Simulation summary

formula & space group & case & theory & volume [Å³ per atom] & expt. \\
\hline
orthorhombic Rh2CdGe3 & Fmm2, no. 42 & - & DFT-PBE & 17.0 & - \\
monoclinic Li5HfP3 & C2/c, no. 15 & - & CHGNet 0.3.0+D3(BJ) (machine-learned potential) & 16.6 & - \\
rhombohedral Sn3SSe5 & R3, no. 146 & (0001)-plane biaxial strain: +1.5% & PBE+D3 & 27.1 & - \\
SiSn & I-4m2 & - & AM05 & 21.1 & - \\
trigonal Si3CSn2 & P3m1, no. 156 & under an applied pressure of 2 GPa & DFT-PBE & 21.3 & - \\
NaZn2 & P6/mmm & at 4 GPa & DFT-PBEsol & 16.5 & - \\
GaAl2Sb3 & P-3m1 & - & vdW-DF2 & 31.3 & - \\
BaTl2 & P63/mmc & - & MACE-MPA-0 (machine-learned potential) & 35.4 & - \\
B2 RuAl & Pm-3m & at 4 GPa & DFT-r2SCAN & 13.0 & RuAl (Pm-3m) at ambient pressure: volume = 13.39 Å³/atom (diffraction) \\
tetragonal Ta3VS10 & P4mm, no. 99 & under an applied pressure of 2 GPa & DFT-PBE & 32.0 & - \\
hcp magnesium & - & (10-10)-plane biaxial strain: -1.5% & MEAM (force field) & 22.7 & unstrained Mg (P63/mmc): volume = 23.79 Å³/atom (diffraction) \\
cubic tungsten trioxide & - & - & PET-OMAD-S (machine-learned potential) & 13.8 & WO3 (P21/c): volume = 13.22 Å³/atom (diffraction) \\
trigonal lithium hexafluoromanganate(IV) & P-31c, no. 163 & +3% [0001] uniaxial strain & MACE-MPA-0 (machine-learned potential) & 11.3 & unstrained Li2MnF6 (P-3m1): volume = 10.44 Å³/atom (diffraction) \\
cubic Sr2ZrSnO6 & Fm-3m, no. 225 & - & rigid-ion Morse (force field) & 13.9 & - \\
cubic sodium iodide & Fm-3m, no. 225 & - & DFT-PBEsol & 32.8 & volume = 33.90 Å³/atom (diffraction) \\
tetragonal Ba2BiNbO6 & P4/mmm, no. 123 & - & WC & 15.8 & - \\
cubic Al3BN4 & P-43m, no. 215 & - & DFT-PBE & 9.4 & - \\
hexagonal Al2SeS & P-6m2, no. 187 & - & PET-OMat-S+D3(BJ) (machine-learned potential) & 22.9 & - \\
Co4GeSi & Pmc21 & - & SevenNet-l3i5 (machine-learned potential) & 11.1 & - \\
Li4MgGeO4 & C2/m & at 2.5 GPa & DFT-PBEsol & 9.0 & - \\
orthorhombic Pb3ZrTi2O9 & Pmm2, no. 25 & (001)-plane biaxial strain: +1% & DFT-r2SCAN & 13.6 & - \\
tetragonal GeTiO4 & P-42_1m, no. 113 & - & DFT-PBE & 10.2 & - \\
tetragonal ScCo2Si2 & I4/mmm, no. 139 & - & DFT-PBEsol & 13.3 & - \\
Zr3CN & R3c & +2.4% biaxial strain in the (0001) plane & PET-OMat-S (machine-learned potential) & 15.5 & - \\